Simulation summary

- Lu6In2O (Fm-3m, no. 225): LAK (remark: doubtful: it includes the strain energy of another functional's geometry) formation energy -0.9 eV/atom
- W2Ru5Ag (Amm2, no. 38): PET-OMAD-S (machine-learned potential) lowest optical phonon at the zone centre (negative if imaginary) 84.86 cm⁻¹
- Cu2ZnHfSe4 (I-42m, no. 121): r²SCAN+SOC volume 23 Å³/atom
- Hg2Zn3SSe4 (R3m, no. 160), (11-20) plane strained biaxially by +3.6%: DFT (r2SCAN) lattice constant a 4.184 Å, lattice constant c 52.57 Å, density 6.112 g/cm³, mean distance to the nearest neighbour 2.513 Å, shortest distance from S to its first shell of neighbours 2.359 Å, longest distance from S to its first shell of neighbours 2.596 Å
- BaZrO3 (barium zirconium oxide) (I4/mcm, no. 140), (001) plane strained biaxially by +1.5%: r²SCAN-L (remark: doubtful) theoretical smallest direct gap 3.262 eV; vs expt.: unstrained BaZrO3 (cubic perovskite, Pm-3m): smallest direct gap 4.89 eV (UV-visible transmittance)
- Sr4Ag (Pm-3m, no. 221): DFT (r2SCAN) lattice constant a 6.287 Å, density 3.062 g/cm³, mean distance to the nearest neighbour 3.404 Å
- VFe4AlSi2 (R-3m, no. 166), (10-10) plane strained biaxially by -1.5%: hybrid DFT (HSE06) volume 10 Å³/atom
- D019 Ti3In (P63/mmc, no. 194): DFT (r2SCAN) density of states within about 0.2 eV of the Fermi level 0.875 states/eV per atom
- Ca3As2P (P-62m, no. 189): DFT (r2SCAN) (remark: without LO-TO splitting) highest zone-center phonon frequency 408 cm-1
- ScIn3AlN5 (R3m, no. 160), uniaxially strained by +2% along [1-100]: SevenNet-l3i5 (machine-learned potential) energy relative to the unstrained cell 2.688 meV/atom, uniaxial stress, positive in tension 2.959 GPa
- FrLiHgTeSe (C2221): hybrid DFT (HSE06) theoretical band gap 1.5 eV
- NOClF4 (I4cm, no. 108), under 1.5 GPa: r²SCAN+D3(BJ) lattice constant a 5.990 Å, lattice constant c 10.28 Å, density 2.548 g/cm³, mean distance to the nearest neighbour 1.591 Å, shortest distance from Cl to its first shell of neighbours 1.735 Å, longest distance from Cl to its first shell of neighbours 1.888 Å
- MgPtIn (F-43m, no. 216): PET-OMAD-S (machine-learned potential) bulk modulus 87 GPa
- B4P2BiSb (P-4m2, no. 115): HISS lowest optical phonon at the zone centre (negative if imaginary) 98.87 cm⁻¹
- CdZnIn4O8 (R3m, no. 160): hybrid DFT (HSE06) theoretical smallest direct gap 2.112 eV
- CaSn2S3 (P-3m1, no. 164), constrained to the CaSn2Se3 lattice: hybrid DFT (HSE06) lowest optical phonon at the zone centre (negative if imaginary) -78.22 cm⁻¹
- 2H-gold, uniaxially strained by +0.5% along [11-20]: DFT (LDA) volume 17 Å³/atom; vs expt.: unstrained Au (P63/mmc): volume 17.77 Å³/atom (diffraction)
- LuMoO4Cl (P-1, no. 2): DFT (r2SCAN) theoretical smallest direct gap 3.497 eV
- LaPbSbO6 (P312, no. 149), under 5 GPa: DFT (r2SCAN) lattice constant a 5.434 Å, lattice constant c 5.055 Å, density 7.244 g/cm³, mean distance to the nearest neighbour 2.053 Å, shortest distance from Pb to its first shell of neighbours 2.154 Å, longest distance from Pb to its first shell of neighbours 2.154 Å
- ZrRuRhGa (F-43m, no. 216): PET-OMat-S (machine-learned potential) bulk modulus 184 GPa
- CuZn2GaTe4 (I-42m, no. 121), constrained to the CuCd2GaTe4 lattice: DFT (r2SCAN) mean distance to the nearest neighbour 2.702 Å, mean distance from the Zn site to its 4 nearest neighbours 2.744 Å
- Mg2Sc2Zr (I4/mmm): hybrid DFT (HSE06) bulk modulus 55 GPa
- ZrNbAl4 (F-43m), +1% biaxial strain in the (001) plane: hybrid DFT (HSE06) lowest optical phonon at the zone centre (negative if imaginary) 131.6 cm⁻¹
- TaMoPt2Al4 (Pmmm, no. 47): vdW-DF2 formation energy -0.5 eV/atom